Simulation summary

CoNiGeSi (Pmc21) | PBEsol | E_f -0.48 eV atom⁻¹
NaLiBa5CaN2 (Amm2) | PBE | calculated energy band gap 0.00 eV
MgSiN2 (R3m) | r2SCAN+rVV10 | cell volume per atom 10.7 Å^3/atom
BiSbSe2Te (R3m), two-dimensional crystal, 1-layer | optB88-vdW | calculated energy band gap 0.98 eV [measured: bulk BiSbSe2Te (tetradymite solid solution, R-3m): band gap 0.3 eV (77 K, scanning tunneling spectroscopy)]